Simulation summary

* zirconium nitride chloride (ZrNCl), 2D sheet, -0.75% uniaxial strain in its plane, at right angles to a shortest lattice vector: PBE0@PBE CBM depth below vacuum 3.92 eV
* cubic cobalt ferrite (CoFe2O4) (Fd-3m, no. 227), at 5 GPa: DFT-PBEsol electronic density of states near the Fermi level (within about 0.4 eV) 0.794 states/eV per atom, spin polarization P close to the Fermi level -91.35 %, maximum site-projected spin moment 2.123 Bohr magnetons
* Pb (Im-3m): rVV10 theoretical E_gap 0.00 eV; vs experiment: Pb (Fm-3m): band gap = 0 eV (a metal, no gap)
* GaTe, sheet, +1% uniaxial strain in its plane, at right angles to a shortest lattice vector: DFT-PBEsol (remark: without LO-TO splitting) ω_max(Γ) 287 cm^-1
* orthorhombic AlAsInP (Pmm2, no. 25): PET-OMat-S (machine-learned potential) V/N 24.8 Å^3/atom
* NbW2MoSi8 (P2/m): PET-MAD-S 1.6 (machine-learned potential) frequency of the lowest Γ-point optical mode (negative values denote imaginary frequencies) 136.6 cm^-1
* BaCdF4 (R-3m): PET-MAD-S 1.6 (machine-learned potential) single-crystal elastic constant C44 29.97 GPa
* cubic ordered GaAs0.75P0.25 (P-43m, no. 215): DFT-PBEsol V/N 22.0 Å^3/atom
* hexagonal SbSe4V (P-6m2, no. 187): DFT (LDA) electronic density of states near the Fermi level (within about 0.2 eV) 0.584 states/eV per atom, spin polarization P close to the Fermi level -22.12 %, maximum site-projected spin moment 0.672 Bohr magnetons
* monoclinic NiPt2RuSi4 (Pm, no. 6): DFT (LDA) magnetization M 0.00 μB per atom
* tetragonal CaO6SrTi2 (P4/mmm, no. 123): DFT-PBE formation enthalpy -3.13 eV/atom
* SnPt2TeS2Se3, sheet: DFT-PBEsol (remark: doubtful) VBM depth below vacuum 5.73 eV
* NbH (I4/mmm), +0.75% biaxial strain in the (001) plane: rSCAN theoretical E_gap 0.00 eV
* epsilon-iron monosilicide, -1.5% uniaxial strain along [111]: SevenNet-0 (machine-learned potential) frequency of the lowest Γ-point optical mode (negative values denote imaginary frequencies) 110.8 cm^-1
* hexagonal GaO4RbSi (P63, no. 173): DFT-PBE theoretical E_gap 3.87 eV
* SnNCl (P3m1): HSE06@PBE theoretical E_gap 1.91 eV
* hexagonal LuO3Y (P63/mmc, no. 194), -1.2% uniaxial strain along [0001]: DFT-PBEsol energy relative to the unstrained structure 1.243 meV/atom, σ_uniaxial (tensile > 0) -2.100 GPa
* wurtzite cadmium selenide (P63mc, no. 186): DFT-PBEsol average electron effective mass 0.05 m_e; vs experiment: electron mass = 0.13 m_e (mean value)
* cubic MoO6Pb2Ti (Fm-3m, no. 225): DFT-PBE electronic density of states near the Fermi level (within about 0.2 eV) 0.391 states/eV per atom
* alpha-Zn3P2 (P42/nmc), -0.8% uniaxial strain along [100]: DFT-PBE (remark: doubtful: the gap is so narrow that the bands may be inverted) average electron effective mass 0.15 m_e
* pilsenite (Bi4Te3): optB88-vdW formation enthalpy -0.19 eV/atom
* orthorhombic ClNV (Cmmm, no. 65), at 6 GPa: DFT-PBE electronic density of states near the Fermi level (within about 0.2 eV) 0.363 states/eV per atom, spin polarization P close to the Fermi level 56.55 %, maximum site-projected spin moment 0.689 Bohr magnetons
* Ba2ZrTiO6 (P4mm): DFT-PBEsol V/N 13.8 Å^3/atom
* hexagonal-diamond Ge (P63/mmc), +0.75% biaxial strain in the (0001) plane: DFT-PBEsol (remark: without LO-TO splitting) ω_max(Γ) 286 cm^-1; vs experiment: unstrained Ge (4-layer polytype, P63/mmc): highest zone-centre phonon = 299 cm⁻¹ (powder, Raman)
* orthorhombic B7GaP8 (Pmm2, no. 25): r2SCAN+D3(BJ) theoretical direct band gap 0.779 eV
* rhombohedral CGe4PbSi4 (R3m, no. 160): DFT-PBEsol electronic density of states near the Fermi level (within about 0.2 eV) 0.234 states/eV per atom
* monoclinic ordered NiSi0.25Ge0.75 (Pm, no. 6), +1% biaxial strain in the (100) plane: DFT-PBEsol electronic density of states near the Fermi level (within about 0.2 eV) 0.286 states/eV per atom, direction-averaged in-plane stress σip (positive for tension) 2.193 GPa
* FeMnP2Te6, 2D sheet: DFT-PBEsol electronic density of states near the Fermi level (within about 0.2 eV) 0.336 states/eV per atom, maximum site-projected spin moment 3.955 Bohr magnetons
* Al3PAs2 (P3m1), +1.5% shear strain between [11-20] and [0001]: GLLB-SC theoretical direct band gap 3.341 eV
* rutile tin dioxide: PBE0@PBE theoretical direct band gap 3.403 eV; vs experiment: band gap = 3.6 eV (n-type)
* orthorhombic mercury thiogallate (HgGa2S4) (Aem2, no. 39): DFT-PBEsol calculated density 5.021 g/cm3, unit-cell edge length a 7.763 Å, lattice parameter b 7.611 Å, lattice constant c 10.48 Å; vs experiment: HgGa2S4 (defect chalcopyrite, I-4): density = 5 g/cm³
* hexagonal ordered MoSe0.5Te1.5 (P-6m2, no. 187), -0.5% biaxial strain in the (0001) plane: rev-vdW-DF2 energy relative to the unstrained structure 0.720 meV/atom, direction-averaged in-plane stress σip (positive for tension) -0.858 GPa